Task: estimate the r2SCAN+D4 result for Au12Se2S5 [P2].
Answer: crystallographic density D$_{x}$ 9.33 g/cm³ and ΔE vs. competing phases 53 meV/atom

Q: What does r²SCAN give for Th$_{3}$GeO$_{4}$ [P$\bar{3}$m1]?
A: The volume per atom is 18.0 Å3/atom.

Task: estimate the CAM-B3LYP result for Rb3YF6 [P21/c].
Answer: calculated electronic band gap from the CAM-B3LYP functional 11.52 eV

Q: What does r²SCAN give for Tl$_{4}$V$_{2}$O$_{7}$ [P$\bar{3}$m1]?
A: The formation energy from the elements is -1.87 eV atom⁻¹.

Q: What does r²SCAN give for Mn$_{2}$VF$_{6}$ [P4$_{2}$/mnm]?
A: The formation energy from the elements is -2.94 eV atom⁻¹.

Task: estimate the DD-r2SCANH with spin-orbit coupling result for RbAlW$_{2}$O$_{8}$ [P$\bar{1}$].
Answer: excess of the smallest direct bandgap over the fundamental bandgap at the DD-r2SCANH level 0.05 eV

Task: estimate the PBE+U result for KCoO$_{2}$ [I$\bar{4}$2d].
Answer: largest local moment 2.61 μ_B, J$_{s}$ 0.00 T and E(lowest non-FM order) − E(FM) -305 meV per magnetic atom

Task: estimate the r2SCAN+rVV10 result for BiBO$_{3}$ [P2$_{1}$].
Answer: volume per atom 13.0 Å3/atom
In the lab, BiBO3 (P21/c) shows a volume of 13.07 Å³/atom (diffraction).